Crystal; Symmetry; Case; Theory; Result; observed
C8H8O2Te2; P-1; -; HSE06+D3; calculated smallest direct gap 1.280 eV; -
cubic tungsten trioxide; -; -; GGA-PBEsol; calculated smallest direct gap 1.619 eV; WO3 (P21/c): smallest direct gap 3.5 eV (direct optical gap, photoelectrochemical)
CoRh3Bi4S4; R3; -; GW (G0W0@r2SCAN); calculated smallest direct gap 1.276 eV; -
ordered PbSe0.5Te0.5; Cm; -; B3LYP; "calculated smallest direct gap 1.640 eV; median energy of the optical transitions 3.342 eV"; PbSe0.5Te0.5 (alloy, Fm-3m): band gap 0.3 eV (300 K, optical gap)
VNbO5; P4/nmm; -; MN12-SX; calculated smallest direct gap 3.100 eV; -
C8H10N2; P21/c; at 8 GPa; evGW@r2SCAN; calculated smallest direct gap 9.063 eV; -
Zr2TiSn2Se10; P3m1; -1.6% uniaxial strain along [1-100]; HSE06+D3; "calculated smallest direct gap 0.928 eV; energy relative to the unstrained cell 1.986 meV/atom; uniaxial stress, positive in tension -1.789 GPa"; -
Bi2 Ca1 Ge1 O6; R3; on the lattice of CaBi2NbO6; GW (G0W0@HSE06); "calculated smallest direct gap 3.993 eV; median energy of the optical transitions 7.319 eV"; -